Calculated properties

compound & symmetry & case & expt. & theory & remark & result \\
\hline
barium strontium titanium oxide BaSrTi$_2$O$_6$ & P4mm, no. 99 & - & Ba0.5Sr0.5TiO3 (alloy, Pm-3m): optical gap 3.2 eV (film, spin-coated at 8000 rpm on Si, annealed at 850 C, Tauc plot from reflectance) & HSEsol & - & computed band gap 3.19 eV \\
indium antimonide InSb & - & under uniaxial strain of +1.6% in the [111] direction & unstrained InSb (sphalerite, F-43m): band gap 0.18 eV (at Γ) & PBEsol & - & computed band gap 0.00 eV \\
Ga$_2$PBr & R3m, no. 160 & lattice parameters set to Ga$_2$PCl values & - & LDA (VWN) & - & computed band gap 0.97 eV \\
CoCaSi$_2$O$_6$ & C2/c, no. 15 & under uniaxial strain of +1% in the [010] direction & - & PBEsol & - & longest Ca bond length in the first coordination shell 2.667 Å; average strain perpendicular to the loading direction -0.265 % \\
10H-ZnS & P63mc & -0.5% uniaxial strain along [11-20] & unstrained ZnS (phase not stated): electron mass 0.28 m_e (at Γ) & LDA & - & electron effective mass 0.15 mₑ \\
ZnCa$_2$O$_2$Cl$_2$ & I4/mmm, no. 139 & under an applied pressure of 10 GPa & - & PBEsol & - & computed band gap 1.76 eV \\
MoNbS$_3$Se & P3m1, no. 156 & under an applied pressure of 4.5 GPa & - & PBE+D3(BJ) & - & DOS within ~0.2 eV of E$_F$ 0.429 states/eV per atom \\
VGaCGe & P3m1, no. 156 & under an applied pressure of 3 GPa & - & PBEsol & - & computed band gap 0.00 eV \\
Hf2CrN3 & P-3m1 & +4.5% biaxial strain in the (0001) plane & - & PBE+rVV10L & - & volume per atom 11.1 Å³/atom \\
zinc-blende SiGe & - & - & - & r2SCAN & doubtful: the k-points may have missed a band edge, or a crossing of bands & electron effective mass 0.27 mₑ \\
rock-salt VC & Fm$\bar{3}$m, no. 225 & - & - & LDA & - & DOS within ~0.2 eV of E$_F$ 0.532 states/eV per atom; average v$_F$ 4.871 10⁵ m/s \\
A-type La$_2$O$_3$ & - & under uniaxial strain of +3% in the [11$\bar{2}$0] direction & unstrained La2O3 (P-3m1): highest zone-centre phonon 408 cm⁻¹ (single crystal, Raman spectroscopy) & PBE & without LO-TO splitting & highest Γ-point phonon frequency 433 1/cm \\
chrysoberyl (Al$_2$BeO$_4$) & - & - & band gap 9.0 eV (chrysoberyl, single crystal) & MS2 & - & computed band gap 6.59 eV \\
scandium aluminum nitride Sc$_2$AlN$_3$ & Immm, no. 71 & - & - & r2SCAN & - & computed band gap 0.88 eV \\
Ge & P6$_3$/mmc, no. 194 & - & Ge (Fd-3m): volume 22.63 Å³/atom (298 K, diffraction) & PET-OMat-S (machine-learned potential) & - & volume per atom 19.4 Å³/atom \\
rubidium chromium vanadium oxide RbCrV$_2$O$_7$ & P2/c, no. 13 & - & - & PBE+U & - & lattice parameter along the a axis 8.640 Å; length of lattice vector b 4.958 Å; unit-cell parameter c 6.985 Å; conventional unit cell angle β 101.1 degrees \\